| formula | space group | system | expt. | method | remark | result |
|---|---|---|---|---|---|---|
| tetragonal copper cadmium germanium selenide | - | - | band gap 1.29 eV (stannite, 300 K, indirect) | HISS | doubtful | calculated widest gap near the Fermi level 1.463 eV |
| Mg6ZnGa | I4/mmm | Li substituting for Ga, 1 in 5 | - | r²SCAN | - | change in volume per atom -0.011 % |
| Ru₄CoNi₃ intermetallic | Imm2, #44 | - | - | PBEsol | - | net moment 0.13 μB per atom |
| La₂NiGeO₆ | C2/m, #12 | neutral Ni-on-La antisite defect (NiLa), 30-atom cell, from the pure elements | - | LDA | not the ground state; doubtful: it includes the strain energy of another functional's geometry | defect formation energy 8.66 eV |
| BaPd₂InGe (barium palladium indium germanide) | P4/nmm, #129 | (100) surface plane, 4.5 Å film | - | PBEsol | - | density of states within about 0.2 eV of the Fermi level 0.434 states/eV per atom |
| TiVN (titanium vanadium nitride) | P3m1, #156 | (112̄0) surface plane, 5.8 Å film | - | PBEsol+SOC | - | work function 3.39 eV |
| Sc₂Co₃Si (scandium cobalt silicide) | P6₃/mmc, #194 | - | a = 4.945, c = 7.91 Å (diffraction) | PBEsol | - | lattice constant a 4.951 Å; lattice constant c 7.391 Å; density 6.241 g/cm³; mean distance to the nearest neighbour 2.471 Å; shortest distance between two atoms 2.359 Å |
| La₃Fe₂N₃P₂ (100) surface | I4/mmm, #139 | 3.8 Å film | - | r²SCAN | - | work function 2.49 eV |
| benitoite-type BaSi₄O₉ | - | Cd-on-Si substitution (CdSi) (6-fold site), 1 in 8 | - | PBE0 | - | calculated widest gap near the Fermi level 5.037 eV; calculated gap between filled and empty levels 1.544 eV; net spin moment of the cell 2 μB; largest spin moment on one atom 0.261 μB |
| CaTiGeO5 | C2/c | Bi substituting for Ge, 1 in 4 | - | AM05 | - | net spin moment of the cell 0.999 μB; largest spin moment on one atom 0.231 μB |
| WMoIrAg intermetallic | Pmm2, #25 | (010) surface plane, 15.7 Å film | - | HSE06 | - | density of states within about 0.2 eV of the Fermi level 0.617 states/eV per atom |
| Ti₃NbC₂N₂ | Pm, #6 | neutral Nb-on-Ti antisite defect (NbTi) (site 2 of 4), 32-atom cell | - | PBEsol | - | density of states within about 0.4 eV of the Fermi level 0.349 states/eV per atom |